Computed values

Al2 Ga3 P2 Sb3 in R3m, no. 160 (-0.5% biaxial strain in the (0001) plane) was studied in PET-OMAD-S (machine-learned potential), where its E_strained − E_unstrained equals 0.523 meV per atom and its half-trace of the in-plane stress tensor (compression negative) equals -0.668 GPa.

Within BLYP, Al2 As2 In3 P3 in R3m, no. 160 is found to have a V/N of 26.5 Å³ per atom.

Within DFT (PBEsol), CsBaGaCl6 in P312 is found to have a lowest q = 0 optical phonon frequency ν_opt (minus sign if imaginary) of -26.29 cm^-1, a mean clamped-ion dielectric constant of 2.596, a directionally averaged long-wavelength refractive index of 1.611 and a double refraction (ne − no) of -0.082.

B1 zirconium nitride was studied in PET-OMAD-S (machine-learned potential), where its Voigt–Reuss–Hill shear modulus equals 134.1 GPa, its modulus of elasticity (Hill average) equals 339.1 GPa, its elastic stiffness constant C11 equals 530.4 GPa, its elastic stiffness constant C12 equals 94.75 GPa, its elastic stiffness constant C44 equals 95.86 GPa and its highest Γ-point phonon frequency of the simulation cell equals 501.6 cm^-1. Experimentally, ZrN (Fm-3m) has a shear modulus of 159 GPa (NaCl type), a Young's modulus of 510 GPa (fcc), a C11 of 471 GPa (rock salt), a C12 of 88 GPa (295 K, neutron scattering) and a C44 of 138 GPa (rock salt).

Within DFT (r2SCAN), O2 Rb1 Sc1 in P63/mmc, no. 194 is found to have a V/N of 14.7 Å³ per atom. In experiments on it, the volume is 14.63 Å³/atom (diffraction).

Within hybrid DFT (HSE06), Al1 Ni4 Y1 in Cmmm, no. 65 is found to have a V/N of 13.8 Å³ per atom.

Br1 H1 I1 La1 in R3m, no. 160 was studied in MS1, where its computed Eg equals 3.82 eV.

Within WC, K3OBr in Pm-3m is found to have a directional harmonic mean hole mass ⟨1/mh*⟩⁻¹ of 1.212 m₀.

Within hybrid DFT (HSE06), Ge2 Pd1 Rh1 Y1 in I-4m2, no. 119 is found to have a bulk modulus of 131 GPa.

Within GFN1-xTB (tight binding), 3R-molybdenum diselenide (+1.2% biaxial strain in the (0001) plane) (remark: doubtful: it relaxed to a cell whose proportions differ from the given one's by over 8%) is found to have an E_strained − E_unstrained of 2.824 meV per atom and a half-trace of the in-plane stress tensor (compression negative) of 1.815 GPa.

Within PET-MAD-S 1.6 (machine-learned potential), Cd1 Mg2 Se4 Zn1 in Pmm2, no. 25 is found to have a formation energy of -1.14 eV per atom.

Ag5 Ba2 S6 Y1 in C2/m, no. 12 was studied in PET-MAD-S 1.6 (machine-learned potential), where its formation energy equals -1.28 eV per atom.

Within DFT (r2SCAN), Li2 Pb1 S2 Se2 Sn1 in C2, no. 5 is found to have a formation energy of -0.92 eV per atom.

Within DFT (r2SCAN), Ba2 C3 in Pnnm, no. 58 (remark: without LO-TO splitting) is found to have an ω_max(Γ) of 1679 cm^-1.

B2 Ga2 In1 P5 in R3m, no. 160 was studied in HSE12s, where its V/N equals 17.6 Å³ per atom.

Within r²SCAN+D4, Ba1 Ca1 O8 S2 in R-3, no. 148 is found to have a lowest q = 0 optical phonon frequency ν_opt (minus sign if imaginary) of 91.75 cm^-1, a mean clamped-ion dielectric constant of 2.639, a directionally averaged long-wavelength refractive index of 1.625 and a double refraction (ne − no) of -0.024.

Al1 B1 In1 P3 in Cm, no. 8 was studied in DFT (PBEsol), where its electron band mass equals 0.34 m₀.

face-centered cubic palladium (+1.6% biaxial strain in the (110) plane, other dimensions held) was studied in mBEEF, where its density of states within about 0.2 eV of the Fermi energy equals 2.109 states/eV per atom, its average vF equals 2.923 10⁵ m/s, its unscreened plasma energy averaged over polarisation directions equals 7.221 eV, its direction-averaged ρλ equals 4.667 10⁻¹⁶ Ω m², its E_strained − E_unstrained equals 8.543 meV per atom and its half-trace of the in-plane stress tensor (compression negative) equals 5.451 GPa. Measurements on unstrained Pd (Fm-3m) find a plasma energy of 6.5 eV (crystalline, Drude fit).

Within SCAN, In1 Sc1 Te2 in P63/mmc, no. 194 is found to have a computed Eg of 0.00 eV.

Nb1 Pd1 Ru1 in P63/mmc, no. 194 was studied in DFT (PBEsol), where its computed Eg equals 0.00 eV.

Cs1 Hg1 Rb1 Te1 in F-43m, no. 216 was studied in DFT (r2SCAN), where its computed Eg (direct) equals 2.419 eV.

Within DFT (r2SCAN), Al3 Co1 Ti2 in R-3m, no. 166 (at 2 GPa) is found to have a V/N of 14.4 Å³ per atom.

Ag3 Cr1 Te4 in P-43m, no. 215 was studied in hybrid DFT (HSE06), where its bulk modulus equals 14 GPa.

Within PET-OMAD-S (machine-learned potential), Ga2 Si1 Te1 in I-42d, no. 122 is found to have a lowest q = 0 optical phonon frequency ν_opt (minus sign if imaginary) of 58.87 cm^-1.